BEEF-vdW predicts that trigonal V₄CN in P3̄m1, #164 has a volume of 10.8 Å³/atom.
r2SCAN gives In3AuO6 in P-1 a mean electron effective mass of 0.23 m_e.
HISS+SOC predicts that tetragonal PtS in P4₂/m, #84 (-0.75% biaxial strain in the (001) plane) has a theoretical smallest direct gap of 1.914 eV, an energy relative to the unstrained cell of 1.727 meV/atom and a mean in-plane stress, positive in tension of -2.189 GPa. Experiment gives unstrained PtS (P42/mmc) a band gap of 1.4 eV (powder, diffuse reflectance).
LAK predicts that hexagonal RhCuAl₂ in P6₃mc, #186 has a density of states within about 0.2 eV of the Fermi level of 0.381 states/eV per atom.
PBEsol predicts that monoclinic Gd₂La₂O₃N in Pm, #6 has a mean distance from O to its 6 nearest neighbours of 2.506 Å and a mean distance from N to its 6 nearest neighbours of 2.477 Å.
HISS gives tetragonal FeCoNi₂ in P4/mmm, #123 (+2% biaxial strain in the (001) plane, other dimensions held) (remark: doubtful: it relaxed to a cell whose proportions differ from the given one's by over 8%) a theoretical band gap of 0.00 eV.
r2SCAN-L predicts that monoclinic Cs₃RbAu₂P₂ in Pm, #6 (+3% biaxial strain in the (001) plane, other dimensions held) has a theoretical smallest direct gap of 1.044 eV.
r2SCAN gives rhombohedral Y₃ScO₆ in R3̄, #148 a formation energy of -3.89 eV/atom.
r2SCAN+D3(BJ)-ATM gives orthorhombic Ti₂VSi₃ in Amm2, #38 a density of states within about 0.2 eV of the Fermi level of 0.545 states/eV per atom.
PBEsol predicts that monoclinic La₄Se₅S in Pm, #6 has a lowest optical phonon at the zone centre (negative if imaginary) of 54.26 cm⁻¹.
vdW-DF-cx gives thiogallate-type CdAl₂S₄ a theoretical smallest direct gap of 2.910 eV. Experimentally, CdAl2S4 (I-4) has a band gap of 4.2 eV (tetragonal, approximate).
PET-OMat-S+D3(BJ) (machine-learned potential) predicts that trigonal CdZn₂SeTe₂ in P3m1, #156 has an elastic constant C44 of 15.88 GPa, a Poisson's ratio (Hill average) of 0.331, a longitudinal speed of sound in a polycrystal of 3.542 km/s, a transverse speed of sound in a polycrystal of 1.780 km/s and an elastic Debye temperature of 194.8 K.
r2SCAN gives tetragonal PbTiO3 in P4mm a lattice constant a of 3.868 Å, a density of 7.722 g/cm³, a mean distance to the nearest neighbour of 1.995 Å, a shortest distance from Pb to its first shell of neighbours of 2.498 Å and a longest distance from Pb to its first shell of neighbours of 2.802 Å. In experiments on it, a = 3.904, c = 4.151 Å (tetragonal) and the density is 7.72 g/cm³ (ceramic).
QSGW predicts that rhombohedral Mg₂GaBiO₆ in R3, #146 (-1.5% biaxial strain in the (10-10) plane) has a theoretical smallest direct gap of 4.140 eV.
PET-OMat-S (machine-learned potential) gives tetragonal LaCu₂HgSi in I4mm, #107 (on the lattice of LaZn2HgSi) (remark: without LO-TO splitting) a highest zone-center phonon frequency of 284 cm-1.
PET-MAD-S 1.6 (machine-learned potential) predicts that trigonal In₂GaTe₃ in P3̄m1, #164 has a volume of 28.6 Å³/atom.
LDA (VWN) gives tetragonal V₄CrFe in P4/mmm, #123 a density of states within about 0.2 eV of the Fermi level of 0.698 states/eV per atom.
PBEsol predicts that monoclinic Zn₂Pb₂Bi₃As in C2, #5 has a volume of 32.8 Å³/atom.
r2SCAN gives orthorhombic K₃F₂Br in Immm, #71 (+3% uniaxial strain along [100]) a static dielectric constant of 5.5.
PBEsol gives cubic LuCu₄Au in F4̄3m, #216 a lowest optical phonon at the zone centre (negative if imaginary) of 94.48 cm⁻¹.
r2SCAN+D3(BJ) predicts that tetragonal La₃RhZn₂ in P4/mmm, #123 has a volume of 24.7 Å³/atom.
PBE0-1/3+SOC predicts that In2Ga2Al3N7 in R3m has a theoretical smallest direct gap of 3.034 eV.
AM05 gives cubic CdBi₃N in Pm3̄m, #221 a volume of 23.9 Å³/atom.
PET-OMat-S+D3(BJ) (machine-learned potential) gives orthorhombic Cd₃SSe₂ in Cmc2₁, #36 a formation energy of -0.59 eV/atom.
r2SCAN gives tetragonal In₄AuSb₅ in I4̄, #82 a volume of 33.9 Å³/atom.
MS1 predicts that cubic NbPdCu₄ in F4̄3m, #216 has a formation energy of -0.13 eV/atom.
PET-OMAD-S (machine-learned potential) predicts that trigonal Mg₂Zn₄SeTe₅ in P3m1, #156 has a volume of 28.7 Å³/atom.
HSE06 predicts that tetragonal TiPd₃ in I4/mmm, #139 has a volume of 14.8 Å³/atom. As measured, TiPd3 (Pm-3m) has a volume of 13.94 Å³/atom (diffraction).
SevenNet-l3i5 (machine-learned potential) predicts that hexagonal TiNiC in P6̄2m, #189 has a bulk modulus of 192 GPa.
HSE06 predicts that triclinic MgZn₂In₂Se₆ in P1, #1 (-2% biaxial strain in the (100) plane) has a theoretical band gap of 1.91 eV.
HSE06 gives hexagonal TiW₃CN₃ in P6̄m2, #187 a theoretical band gap of 0.00 eV.
r2SCAN gives rhombohedral Hg₂Zn₃S₂Te₃ in R3m, #160 (-0.5% biaxial strain in the (10-10) plane) a strain normal to the (10-10) plane of 0.522 %.